Formula & Space group & System & Method & Remark & Formation enthalpy [eV atom⁻¹] & expt. \\
\hline
tetragonal TiPbO₃ & - & - & r2SCAN+rVV10 & doubtful: it relaxed to a cell whose proportions differ from the given one's by over 8% & -2.6 & formation enthalpy = -1195 kJ/mol (298 K) \\
Al₂Cu₅Ag & Amm2 & - & GGA-PBE & - & -0.1 & - \\
LaKSTe & R3m & - & LAK & - & -2.0 & - \\
LiV3Se6 & P-3m1 & - & PBE+D3(BJ) & - & -0.8 & - \\
Al₃In₂Sb₂As₃ & R3m & - & LAK & doubtful: it includes the strain energy of another functional's geometry & -0.4 & - \\
ScInGa2O6 & R3 & - & AM05 & doubtful: it includes the strain energy of another functional's geometry & -2.1 & - \\
SiZrO₄ & Cmmm & - & SevenNet-l3i5 (machine-learned potential) & - & -2.8 & SiZrO4 (zircon, I41/amd): formation enthalpy = -2033.4 kJ/mol, or -3.5125 eV/atom \\
Hf₂AgScO₆ & I4̄2m & - & GGA-PBE & doubtful: it includes the strain energy of another functional's geometry & -2.7 & - \\
GaAgOTe & R3m & - & GGA-PBEsol & - & -0.4 & - \\
Sc₂InN₃ & Immm & - & PET-MAD-S 1.6+D3(BJ) (machine-learned potential) & - & -1.5 & - \\
PtGdSi₂ & Immm & - & PBE+U & - & -1.0 & - \\
Zr₂SrBaO₆ & Pm & - & MACE-MPA-0 (machine-learned potential) & - & -3.4 & - \\
Si₃C₂Ge & P3m1 & - & GGA-PBE & - & 0.1 & - \\
CoRuGeSi & Pmn2₁ & - & GGA-PBEsol & - & -0.4 & - \\
Sn₂ZrN₄ & Pm & - & r2SCAN+D3(BJ)-ATM & doubtful: it includes the strain energy of another functional's geometry & -0.4 & - \\
TiZrSrBaO₆ & Pmmm & - & r²SCAN & doubtful: it includes the strain energy of another functional's geometry & -3.5 & - \\
PbSi₅C₂Ge₄ & Cm & - & r²SCAN & - & 0.3 & - \\
Ta₂Mn₂Mg₂O₉ & P3̄c1 & - & PBE+U & - & -3.0 & - \\
SnSeTe & P3m1 & - & PBE+D3(BJ) & - & -0.2 & - \\
FeMnLi₂O₄ & P2 & - & GGA-PBE & - & -1.7 & - \\
Sr2VIrO6 & C2/m & - & PBE+U & - & -2.5 & - \\
WHf₂ & Fmmm & - & LDA & doubtful: it includes the strain energy of another functional's geometry & 0.2 & - \\
Nb₃TaP₄ & C2/m & - & GGA-PBEsol & - & -0.7 & - \\
Hf3Ta2Nb2N7 & R3m & - & GGA-PBE & - & -1.3 & - \\
SnMgO2 & P4mm & - & LDA & - & -2.0 & - \\
Ti₂LaKO₆ & P4/mmm & - & GGA-PBE & doubtful & -3.0 & - \\
SiC & P63/mmc & - & r²SCAN & doubtful & 0.5 & SiC (3C, F-43m): formation enthalpy = -0.325 eV/atom (298 K) \\
TiZr₃N₂ & Imma & Imm2 order & PET-MAD-S 1.6 (machine-learned potential) & - & -1.4 & - \\
InGaSb₂ & Ima2 & - & PET-OMAD-S (machine-learned potential) & - & -0.1 & - \\
zinc-blende GaSb & - & - & PW91 & - & -0.2 & formation enthalpy = -41.9 kJ/mol \\
ZnMnSe₂ & P3̄m1 & - & GGA-PBEsol & - & -0.3 & - \\
WAlGaO₆ & P4̄2₁m & - & SCAN & doubtful: it includes the strain energy of another functional's geometry & -2.5 & - \\